Computed values

Task: estimate the RS-DDH result for monoclinic Mg3Sc2SiO8 (space group Cm, no. 8).
Answer: calculated electronic band gap 6.63 eV

Q: What does HSE06 hybrid DFT give for a gold-on-silver substitution in orthorhombic La4Pt3Ag (space group Pmm2, no. 25) (1/4 substitution)?
A: The density of states within about 0.4 eV of the Fermi energy is 0.644 states/eV per atom.

Q: What does PET-OMat-S (machine-learned potential) give for the (001) surface of HfAg (space group P4/nmm) (19.6 Å film)?
A: The surface energy σ is 2.40 J/m².

Task: estimate the DFT (PBEsol) result for a neutral S vacancy in a sheet of TaSSe (36-atom cell) (remark: doubtful).
Answer: workfunction 5.50 eV

Q: What does MACE-MPA-0 (machine-learned potential) give for AlB2-type tungsten diboride?
A: The mean atomic volume is 8.8 Å³/atom.
In experiments on it, the volume is 8.03 Å³/atom (diffraction).

Task: estimate the DFT (PBEsol) result for a (010) slab of orthorhombic MnRhP (space group Pnma, no. 62) (film thickness 7.2 Å).
Answer: workfunction 4.60 eV

Task: estimate the r2SCAN+SOC result for a neutral antimony vacancy defect (next to 4 Al) in monoclinic In3Al5P6Sb2 (space group Cm, no. 8) (48 atoms per supercell).
Answer: density of states within about 0.4 eV of the Fermi energy 0.065 states/eV per atom

Q: What does r2SCAN meta-GGA give for cubic YScPd2 (space group Fm-3m, no. 225)?
A: The unit-cell parameter a is 6.804 angstrom, the ρ_calc is 7.312 g cm⁻³, the avg. NN distance r_NN is 2.946 angstrom and the min. internuclear distance is 2.946 angstrom.

Q: What does r2SCAN meta-GGA give for a (001) slab of tetragonal Sc5Sb4Te (space group I4/m, no. 87) (film thickness 8.7 Å)?
A: The density of states within about 0.2 eV of the Fermi energy is 0.298 states/eV per atom.

Q: What does DFT (PBEsol) give for a zirconium-on-hafnium substitution in tetragonal Hf2TaRu (space group P4/mmm, no. 123) (1/16 substitution)?
A: The substitutional energy is 0.13 eV.

Q: What does DD-RSH-CAM give for monoclinic Ga2Te4Se (space group C2/m, no. 12)?
A: The calculated electronic band gap is 0.88 eV.

Q: What does MS-PBEl give for an aluminum-on-silicon substitution in tetragonal BaIr4Si4 (space group I4/m, no. 87) (1/12 substitution) (remark: doubtful: it includes the strain energy of another functional's geometry)?
A: The substitutional energy is -0.02 eV.